DFT results

| Compound | Symmetry | Case | Method | Remark | Result | experimental value |
|---|---|---|---|---|---|---|
| rhombohedral Si<sub>2</sub>CGe | #160 | - | LAK | - | electronic DOS in a window of about ±0.2 eV centered on the Fermi energy 0.191 states/eV per atom; average Fermi velocity 6.561 10⁵ m/s | - |
| orthorhombic silver copper sulfide | #62 | uniaxial strain ∥ [010]: +1% | PET-OMAD-S+D3(BJ) (machine-learned potential) | doubtful: it relaxed to a cell whose proportions differ from the given one's by over 8% | ΔE vs. the undeformed cell 0.601 meV atom⁻¹; stress along the uniaxial loading direction (positive for tension) 1.237 GPa | - |
| hexagonal RhCu | #187 | ε<sub>biax</sub> = -1% in the (0001) plane | revPBE | - | electronic DOS in a window of about ±0.2 eV centered on the Fermi energy 1.295 states/eV per atom; average Fermi velocity 2.843 10⁵ m/s; spin polarisation near the Fermi level -10.82 % | - |
| LaTaO4 | P2/c | - | SevenNet-0+D3(BJ) (machine-learned potential) | - | V/N 13.8 Å3/atom | LaTaO4 (Cmc21): volume = 13.63 Å³/atom (diffraction) |
| tetragonal LaLuAl<sub>2</sub>O<sub>6</sub> | #121 | +2% (001) biaxial strain, out-of-plane dimension fixed | DFT (PBEsol) | - | m<sub>e</sub>* 0.77 m_e | - |
| B2 ZrRu | - | - | rSCAN | - | electronic DOS in a window of about ±0.2 eV centered on the Fermi energy 0.260 states/eV per atom; average Fermi velocity 6.671 10⁵ m/s; direction-averaged ω<sub>p</sub> 4.767 eV; bulk resistivity × MFP, directional mean 17.40 10⁻¹⁶ Ω m² | - |
| tetragonal NiPtAg<sub>2</sub>Au<sub>4</sub> | #123 | - | EAM (force field) | - | second-order elastic constant C<sub>11</sub> 232.3 GPa; second-order elastic constant C<sub>12</sub> 67.85 GPa; second-order elastic constant C<sub>13</sub> 139.9 GPa; second-order elastic constant C<sub>33</sub> 198.0 GPa; second-order elastic constant C<sub>44</sub> 51.58 GPa | - |
| tetragonal bilayer strontium ruthenate | #139 | uniaxial strain ∥ [100]: -2% | MACE-MPA-0 (machine-learned potential) | - | ΔE vs. the undeformed cell 1.970 meV atom⁻¹; stress along the uniaxial loading direction (positive for tension) -2.384 GPa | - |
| monoclinic silicon diselenide | #14 | - | PBE+D3(BJ) | - | enthalpy of formation -0.40 eV per atom | SiSe2 (Ibam): formation enthalpy = -180 kJ/mol (298 K, thermochemical tables) |
| hexagonal TaNb<sub>5</sub>N<sub>6</sub> | #189 | ε<sub>biax</sub> = -1.6% in the (0001) plane | r2SCAN meta-GGA | - | calculated energy band gap 0.00 eV | - |
| PbZnSSe | P4/mmm | at 6 GPa | DFT (PBE) | - | electronic DOS in a window of about ±0.2 eV centered on the Fermi energy 0.210 states/eV per atom; average Fermi velocity 7.621 10⁵ m/s | - |
| LaLuF6 | P2/m | +2.4% uniaxial strain along [010], other dimensions held | SevenNet-l3i5 (machine-learned potential) | - | ΔE vs. the undeformed cell 3.561 meV atom⁻¹; stress along the uniaxial loading direction (positive for tension) 2.893 GPa | - |
| cubic Li<sub>6</sub>MnCl<sub>8</sub> | #225 | - | RPBE | - | polycrystalline shear modulus in the Voigt-Reuss-Hill approximation 15.19 GPa; isotropic Young's modulus in the Voigt–Reuss–Hill (VRH) scheme 37.36 GPa; second-order elastic constant C<sub>11</sub> 38.31 GPa; second-order elastic constant C<sub>12</sub> 15.45 GPa; second-order elastic constant C<sub>44</sub> 18.37 GPa; maximum spin magnetic moment on a single atom 4.646 μ_B | - |
| VNb5C6 | R32 | at 3 GPa | r2SCAN meta-GGA | - | electronic DOS in a window of about ±0.4 eV centered on the Fermi energy 0.723 states/eV per atom | - |
| rhombohedral BiMn<sub>2</sub>ScO<sub>6</sub> | #146 | - | DFT (PBE) | - | density ρ 6.438 g/cm³; mean nearest-neighbor separation 2.043 Å; length of lattice vector a 5.391 Å; lattice parameter c 14.14 Å; mean distance d<sub>avg</sub> of the 3 nearest atoms from the Sc site 2.133 Å | - |
| cubic Ni<sub>2</sub>AuGe | #225 | - | revPBE | - | electronic DOS in a window of about ±0.2 eV centered on the Fermi energy 0.701 states/eV per atom; average Fermi velocity 4.974 10⁵ m/s | - |